DFT results

DFT (LDA) run on EuGe2-type CaSi2 (11-20) surface (space group P-3m1, no. 164), film thickness 5.8 Å finished: computed energy gap = 0.00 eV [measured: bulk CaSi2 (6-layer polytype, R-3m): band gap = 0 eV (metallic, no gap)]
rSCAN run on Al2Ru2LaB (space group P4/mmm, no. 123), C_{B} defect, x_C = 25% finished: N(E) within ~0.4 eV of EF = 0.359 states/eV per atom
DFT-PBE run on Si-I, P_{Si} defect, substituted fraction x = 1/32 finished: lattice parameter a = 5.453 Å, average nearest-neighbor distance at the 4-coordinate dopant site = 2.350 Å, volume change per atom = -0.860 %
DFT-PBEsol run on NbNiAl2 (space group I-4m2), (100) surface, 3.8 Å film finished: work function = 3.99 eV
DFT-r2SCAN run on Al3Ga2InAs6 (space group Cm, no. 8) finished: computed energy gap = 1.25 eV
DFT-PBE run on α-WB (space group I41/amd), (110) surface, 4.4 Å film finished: average nearest-neighbor distance = 2.046 Å, z_max − z_min of the slab's atomic positions = 2.755 Å, minimum distance between any two atoms = 1.801 Å
DFT-PBE run on ordered MgS0.25Se0.25Te0.5 (space group Pm, no. 6), Bi_{Se} defect, substituted fraction x = 1/4 finished: substitution energy = 3.18 eV
rVV10 run on NbYO4 (0 0 1) surface (space group P2/c, no. 13), film thickness 10.5 Å finished: valence band maximum below the vacuum level = 7.34 eV
DFT-PBEsol run on PbBa2As2 (space group Cmc21, no. 36) finished: lattice parameter a = 4.471 Å, lattice constant b = 20.64 Å, c-axis lattice parameter = 7.213 Å, crystallographic density Dx = 6.303 g/cc, average nearest-neighbor distance = 2.991 Å, minimum distance between any two atoms = 2.763 Å
DFT-r2SCAN run on ordered Mg0.5Hg0.5Se (11-20) surface (space group R3m, no. 160), film thickness 8.6 Å finished: electron affinity (EA) = 4.33 eV
DFT (LDA) run on ordered In0.5Ga0.5Se0.5Te0.5 (space group R3m, no. 160) (remark: doubtful: it includes the strain energy of another functional's geometry) finished: formation enthalpy = -0.32 eV per atom
PET-OMat-S (machine-learned potential) run on ordered Sc0.6Al0.4N (space group Immm, no. 71) finished: GH = 145.8 GPa, polycrystalline Young's modulus (Hill) = 355.2 GPa, max. Γ phonon freq. (computed cell) = 692.3 cm⁻¹, VRH Poisson's ratio = 0.218, longitudinal acoustic velocity (polycrystalline average) = 9.867 km s⁻¹, transverse wave speed cT in a polycrystalline solid = 5.926 km s⁻¹
DFT-PBE run on SiSn (space group Pmm2) finished: lattice parameter a = 4.260 Å, lattice constant b = 4.298 Å, c-axis lattice parameter = 12.16 Å, crystallographic density Dx = 4.379 g/cc, average nearest-neighbor distance = 2.582 Å, smallest separation between two non-hydrogen atoms = 2.466 Å
PBE+D3(BJ) run on ordered In0.5Ga0.5S (space group P63mc, no. 186) finished: lattice parameter a = 3.721 Å, c-axis lattice parameter = 15.88 Å, crystallographic density Dx = 4.338 g/cc, average nearest-neighbor distance = 2.441 Å, average layer spacing d_avg = 7.937 Å
DFT-PBEsol run on NbTiSr2O6 (space group P4/mmm, no. 123) finished: formation enthalpy = -3.34 eV per atom
DFT-PBE run on Zn2MgO3 (0 1 0) surface (space group Imm2, no. 44), film thickness 14.7 Å finished: computed energy gap = 1.57 eV [measured: Zn2MgO3 (alloy, P63mc): band gap = 3.99 eV (film, optical transmission)]